compound & symmetry & case & functional & remark & atomic volume [Å³/atom] & experimental value \\
\hline
NNa3 & Pm-3m & - & CHGNet 0.3.0 (machine-learned potential) & - & 26.0 & volume 26.37 Å³/atom (293 K, diffraction) \\
S6Sn2Te & P-31m & - & r²SCAN+D3(BJ) & - & 23.6 & - \\
AgNaSe & Cmme & - & SevenNet-0 (machine-learned potential) & doubtful: it relaxed to a cell whose proportions differ from the given one's by over 8% & 28.4 & - \\
FeRhTi4 & P4/mmm & -0.5% uniaxial deformation along [110] & PET-OMat-S (machine-learned potential) & - & 14.8 & - \\
Mg2Pb2Se5Sn & I4/mmm & under 4 GPa pressure & PET-OMAD-S (machine-learned potential) & - & 23.4 & - \\
Cd7In3O2 & Cmmm & - & DFT (r2SCAN) & - & 21.7 & - \\
C5Si2Ti2V & P3m1 & +3% (11-20) biaxial strain & MACE-MPA-0 (machine-learned potential) & - & 12.2 & - \\
CO2 & Pbcn & under 1.5 GPa pressure & r²SCAN+D3(BJ) & - & 12.5 & CO2 (Pa-3) at ambient pressure: volume 14.82 Å³/atom (150 K, diffraction) \\
NiIrPt4Al8 & P2/m & - & DFT-PBEsol & - & 14.9 & - \\
Cu2HgSnTe4 & Aem2 & - & BEEF-vdW & - & 32.2 & - \\
Rh & Fm-3m & +2% biaxial strain in the (110) plane & GFN1-xTB (tight binding) & - & 14.6 & unstrained Rh (Fm-3m): volume 13.75 Å³/atom (diffraction) \\
GeMg4Sb8Sn3 & P1 & - & DFT-PBEsol & - & 33.6 & - \\
Zn3Pb5Se4Te4 & Cm & - & AM05 & - & 34.4 & - \\
NbW3Mo & Fmm2 & at 6 GPa & DFT-PBEsol & - & 15.6 & - \\
AlGa5P4Sb2 & P3m1 & - & PET-OMAD-S (machine-learned potential) & - & 22.7 & - \\
HfTi2S6 & C2/m & - & SevenNet-l3i5 (machine-learned potential) & - & 20.7 & - \\
Al5As4Ga2Sb3 & R3m & - & PET-OMat-S (machine-learned potential) & - & 26.3 & - \\
Ta5Fe & Cmmm & spins alternating (001) planes & DFT (r2SCAN) & - & 16.8 & - \\
CdHgSe2 & Fd-3m & - & DFT (r2SCAN) & - & 23.4 & - \\
Ba4Zr3S10 & I4/mmm & -3% uniaxial strain along [110] & DFT-PBEsol & - & 25.3 & - \\
ZrCrSi4C6 & Pmm2 & - & DFT (r2SCAN) & - & 11.4 & - \\
Ba3O9Y4 & R3 & -2.4% (0001) biaxial strain & DFT-PBEsol & - & 16.1 & - \\
Ga3Zr & I4/mmm & - & OFR2 & - & 16.9 & volume 17.21 Å³/atom (diffraction) \\
Pd7Cd & Fm-3m & - & GFN1-xTB (tight binding) & - & 15.9 & - \\
murdochite (Cu6O8Pb) & - & under 6 GPa pressure & DFT-PBEsol & - & 12.6 & - \\
LiNi5P & P4/mmm & +3% uniaxial deformation along [110] & r²SCAN+rVV10 & - & 11.1 & - \\
BCCoSc & Pm & Pm configuration, 100% heteroatomic pairs & DFT (r2SCAN) & - & 11.0 & - \\
GaIn5P6 & P3m1 & +1% (0001) biaxial strain & DFT (r2SCAN) & - & 25.2 & - \\
GeN4O2SnTi8 & Imm2 & -2.4% (001) biaxial strain & DFT (r2SCAN) & - & 11.3 & - \\
GaPt9Sc2 & P4/mmm & - & HISS & - & 15.2 & - \\
Al9MoNiTa & R3 & under 5 GPa pressure & DFT-PBEsol & - & 14.5 & - \\
GeTa7 & I4/mmm & - & DFT-PBEsol & - & 17.3 & - \\